| Compound | Symmetry | Case | Method | Remark | Result | experiment |
|---|---|---|---|---|---|---|
| Mg2Sc2MoWO8 | C2/m | [010] axis strained uniaxially by +0.75% | DFT (r2SCAN) | not the ground state | largest spin moment on one atom 1.576 μB; energy relative to the unstrained cell 0.439 meV/atom; uniaxial stress, positive in tension 1.629 GPa | - |
| cobalt metastannate | R-3 | - | hybrid DFT (HSE06) | - | largest spin moment on one atom 2.698 μB | - |
| wolframite-type nickel molybdate | P2/c | -3% (001) biaxial strain, out-of-plane dimension fixed | PBEsol+U | not the ground state | largest spin moment on one atom 1.659 μB | unstrained NiMoO4 (C2/m): ordered moment 1.62 μB (for Ni, 1.5 K, neutron powder diffraction) |
| 1T-VTe2 | P-3m1 | -1.5% biaxial strain in the (0001) plane | HSE12s | - | largest spin moment on one atom 1.958 μB | - |
| KCoO2 | P4/nmm | - | AK13 | not the ground state | largest spin moment on one atom 2.926 μB | - |
| BaMnWO6 | P312 | ε = +2% along [11-20], all other strain components zero | LAK | - | largest spin moment on one atom 2.910 μB | - |
| Ba2OsBiO6 | R-3 | ε = +1.5% along [1-100], all other strain components zero | hybrid DFT (HSE06) | not the ground state | largest spin moment on one atom 1.702 μB; energy relative to the unstrained cell 2.080 meV/atom; uniaxial stress, positive in tension 2.988 GPa | - |
| AuCrS2 | R-3m | - | r²SCAN+rVV10 | - | largest spin moment on one atom 2.878 μB | - |
| YMnFeGe2 | I-4m2 | - | PBEsol+SOC | doubtful: the result may owe much to the strain of another method's geometry | largest spin moment on one atom 2.553 μB | - |
| NbVCN | P-6m2 | - | HSE12s | - | largest spin moment on one atom 1.488 μB | - |
| Hg2MnZnS2Se2 | P1 | (001)-plane biaxial strain: -1.5% | hybrid DFT (HSE06) | - | largest spin moment on one atom 4.446 μB | - |
| SrMoF6 | I4/m | +1% uniaxial strain along [110] | hybrid DFT (HSE06) | - | largest spin moment on one atom 1.749 μB | - |